Calculated properties

Crystal  Space group  Case  lab value  Functional  Remark  Result
SrNb2O6  P-31m  -  -  DFT-r2SCAN  doubtful  electron band mass 1.66 mₑ
PtSe2 (platinum diselenide)  R-3m, rhombohedral  ultrathin sheet, 5 layers  -  rVV10  -  density of states within about 0.2 eV of the Fermi energy 0.128 states/eV per atom
LaSeO3F(010)  P21/m, monoclinic  3.7 Å film  -  DFT-HSE06  -  ionization potential (IP) 6.88 eV
LaYCu2Si2  P-3m1  -  -  DFT-PBEsol  -  density of states within about 0.2 eV of the Fermi energy 0.358 states/eV per atom; VRH shear modulus G 58.36 GPa; Young's modulus E in the Hill approximation 145.8 GPa; second-order elastic constant C11 200.1 GPa; second-order elastic constant C12 52.80 GPa; second-order elastic constant C13 69.90 GPa
PdMg2  I4/mcm, tetragonal  -  -  DFT-HSE06  doubtful: it includes the strain energy of another functional's geometry  enthalpy of formation -0.63 eV/atom
Zn6HgS5Se2  R3m, rhombohedral  neutral Vac_{S} center (site 1 of 5), 42-atom cell, from the pure elements  -  DFT-HSE06  doubtful: it includes the strain energy of another functional's geometry  E_form 3.89 eV
Ga4P3Bi  P-43m  -  -  DFT-r2SCAN  -  enthalpy of formation -0.29 eV/atom
Pd4Au3Sn2  C2/m  (100) surface, 8.4 Å film  -  DFT-r2SCAN  -  work function φ 4.61 eV
GaZnBa  Pnma, orthorhombic  -  -  DFT-HSE06  -  computed band gap E_g 0.00 eV
θ-Al2Cu  I4/mcm  (101) surface, 3.8 Å film  bulk Al2Cu (Al2Cu type, I4/mcm): band gap = 0 eV (a metal, no gap)  DFT-PBEsol  -  computed band gap E_g 0.00 eV
Pt12WMg3  P4/mmm, tetragonal  -  -  DFT-PBEsol  -  density of states within about 0.4 eV of the Fermi energy 0.684 states/eV per atom
AgNa4I5(11-20)  R-3m, rhombohedral  6.7 Å film  -  DFT (LDA)  -  CBM depth below vacuum 2.65 eV
CaSc2MoO6  R3  -  -  r²SCAN+rVV10  -  maximum site-projected spin moment 1.259 Bohr magnetons
Sr3Al3Ge2SbO14  P321  Ag substituting for Sr, 1 in 6  -  DFT-r2SCAN  -  a-axis lattice constant 8.290 Å; unit cell dimension c 5.034 Å; average of the 8 shortest interatomic distances from the doping site 2.640 Å; lattice volume change on a per-atom basis -0.912 %
SnPd2La2(100)  P4/mbm, tetragonal  11.7 Å film  -  DFT-r2SCAN  -  work function φ 2.55 eV
rhombohedral barium bismuthate  -  Na_{Ba} center, 1 in 6  -  rev-vdW-DF2  -  density of states within about 0.4 eV of the Fermi energy 0.148 states/eV per atom
Ge4SSe3  P21  -  GeS0.25Se0.75 (alloy, Pnma): band gap = 1.27 eV (nanostructure, diffuse reflectance)  DFT-r2SCAN  -  computed largest spacing between adjacent energy levels near the Fermi level 1.133 eV; computed occupied-unoccupied gap 1.133 eV
NaCsSe  P4/nmm, tetragonal  neutral Vac_{Na} center, 24-atom cell, from the pure elements  -  vdW-DF-cx  doubtful: it includes the strain energy of another functional's geometry  E_form 2.67 eV
InNi2Y  P63/mmc, hexagonal  neutral Ni_{In} center, 32-atom cell  -  DFT-r2SCAN  -  density of states within about 0.4 eV of the Fermi energy 0.660 states/eV per atom
Mo3Nb2Ti  Cmm2, orthorhombic  neutral Vac_{Mo} center (next to 8 Mo), 24-atom cell, from the pure elements  -  WC  doubtful: it includes the strain energy of another functional's geometry  E_form 3.84 eV
beta-molybdenum digermanide  I4/mmm, tetragonal  Sc_{Ge} center, 1 in 18  -  DFT-HSE06  -  density of states within about 0.4 eV of the Fermi energy 0.224 states/eV per atom
In3Hf5  Cmmm, orthorhombic  neutral Vac_{Hf} center (site 2 of 3), 32-atom cell, In-rich  -  TM  doubtful: it includes the strain energy of another functional's geometry  E_form 2.00 eV
TaCrGaC  P-3m1  -  -  DFT-HSE06  -  computed band gap E_g 0.00 eV
NiTa2O6  P42/mnm  Sn substituting for Ta, 1 in 8  -  RS-DDH  -  computed occupied-unoccupied gap 1.467 eV; net spin magnetisation per cell 7 Bohr magnetons; maximum site-projected spin moment 1.729 Bohr magnetons